First-principles data

C10H12As2O4 (P-1) by r2SCAN+D3(BJ) => mean electron mass 1.72 electron masses
calcium thioaluminate (CaAl2S4) (I422), uniaxial strain ∥ [100]: +1.6% by evGW0@r2SCAN (remark: doubtful: the step to a band edge, which was taken from another method's bands, may not hold here) => calculated band gap 5.52 eV [measured: unstrained CaAl2S4 (Fddd): band gap = 4.63 eV (single crystal, 300 K, optical energy gap)]
tetragonal barium titanate, uniaxial strain ∥ [110]: -1.2% by PBEsol => energy relative to the unstrained cell 1.642 meV/atom, uniaxial stress, positive in tension -3.342 GPa
Zr7Ni6 intermetallic (R-3m) by optPBE-vdW => volume 16.8 Å³ per atom
hafnium tin sulfide HfSn2S6, two-dimensional crystal, biaxial in-plane strain ε = +1.2% by r2SCAN => calculated band gap 1.42 eV
SbGaF6 (R-3) by r2SCAN => lattice constant a 5.214 Å, lattice constant c 14.34 Å, density 4.508 g/cm³, mean distance to the nearest neighbour 1.940 Å
PtCuF4 (Immm) by WC (remark: doubtful: the smearing may have much effect on the result) => net moment 0.00 μB per atom
Sn2Ir2SeS (Pc), (010) in-plane biaxial strain of -2.4% by HSE06 => calculated band gap 1.11 eV
CaPb4Se5 (I4/m), on the lattice of CaPb4S5 by HSE06 => mean distance to the nearest neighbour 2.920 Å, mean distance from the Se site to its 6 nearest neighbours 2.963 Å
carbon dioxide (CO2) (Pbcn) by LDA (remark: doubtful: it includes the strain energy of another functional's geometry) => energy relative to the Pa-3 structure 15.65 meV/atom
Pb7S3SeTe3 (R3m) by BEEF-vdW (remark: doubtful: it includes the strain energy of another functional's geometry) => energy of formation -0.51 eV per atom
Lu4AsSb2Bi (P2/m) by PBEsol => volume 26.1 Å³ per atom